DFT results

Rb2(NO2)Cl [Pmc21]
functional: HSE06+D3
formation energy: -1.38 eV per atom

HfMo2 [P63/mmc]
functional: r2SCAN
formation energy: -0.14 eV per atom
observed: HfMo2 (Fd-3m): formation enthalpy -0.06633 eV/atom (powder, high-temperature direct synthesis calorimetry)

Ti3Cd2 [I4/mmm]
functional: r2SCAN
formation energy: -0.04 eV per atom

RbGeH₃ [R3m]
functional: r2SCAN+rVV10
formation energy: -0.17 eV per atom

BeB₂O₄ [R3̄]
functional: r2SCAN
formation energy: -2.71 eV per atom

2H-MoSeS [P63mc]
functional: r2SCAN+D4
formation energy: -0.87 eV per atom

Ca₂H₂O [P3̄m1]
functional: HSE06+D3
formation energy: -1.63 eV per atom

LiMg₂In₂ [R3̄m]
functional: r2SCAN+rVV10
formation energy: -0.10 eV per atom

CaAl [Pm3̄m]
functional: r2SCAN
formation energy: -0.20 eV per atom

Hg₂W₂TeSe₃ [P3m1], spin-restricted
functional: r2SCAN+rVV10
formation energy: -0.33 eV per atom

Nb3N4 [P63/m]
functional: r2SCAN
formation energy: -1.02 eV per atom

LaOBr3 [Cmc21]
functional: r2SCAN+rVV10
formation energy: -1.95 eV per atom

CdPbBi₂ [P4/mmm]
functional: r2SCAN+rVV10
formation energy: 0.12 eV per atom

La₂Ni₂Zn [Immm]
functional: r2SCAN
formation energy: -0.32 eV per atom

TlIn₂Cl₃ [Cmcm]
functional: vdW-DF-cx
formation energy: -0.96 eV per atom

PbGe4Se5 [P3m1]
functional: vdW-DF3-opt2
formation energy: -0.28 eV per atom

PtAg [P4/mmm]
functional: r2SCAN
formation energy: 0.02 eV per atom

Lu₄Ni₄Pb₃ [Immm]
functional: r2SCAN+rVV10
formation energy: -0.45 eV per atom

ScGa₄N₅ [P3m1]
functional: r2SCAN+rVV10
formation energy: -0.93 eV per atom

CsI₃ [Pnma]
functional: r2SCAN+rVV10
formation energy: -0.95 eV per atom
observed: formation enthalpy -361 kJ/mol (orthorhombic)

IrSnAs [Pmn2₁]
functional: r2SCAN
formation energy: -0.34 eV per atom

CsBiF₆ [R3̄]
functional: r2SCAN
formation energy: -2.41 eV per atom

CsTlSeS₂ [Cc]
functional: r2SCAN+rVV10
formation energy: -0.64 eV per atom

LuAgZnS₃ [R3m]
functional: r2SCAN
formation energy: -1.32 eV per atom

Sc₂MgRu [P4/mmm]
functional: r2SCAN
formation energy: -0.42 eV per atom

PrPt₆B₂ [P6/mmm]
functional: r2SCAN+rVV10
formation energy: -0.70 eV per atom

K₃Ta₃O₆(BO₃)₂ [P6̄2m]
functional: r2SCAN+rVV10
formation energy: -2.90 eV per atom

MoAsTe [P6₃/mmc]
functional: r2SCAN+D4
formation energy: -0.29 eV per atom

Rb₂SrZnBi₂ [I4̄m2]
functional: HSE06
formation energy: -0.37 eV per atom

BiSCl [Pmmn]
functional: HSE06+D3
formation energy: -0.69 eV per atom
observed: BiSCl (Pnma): formation enthalpy -207.5 kJ/mol (powder, 298 K, decomposition pressure measurements)

Tl₂Te₄Br [Cmmm]
functional: r2SCAN+rVV10
formation energy: -0.30 eV per atom

LiIrS₂ [Fd3̄m]
functional: r2SCAN
formation energy: -0.82 eV per atom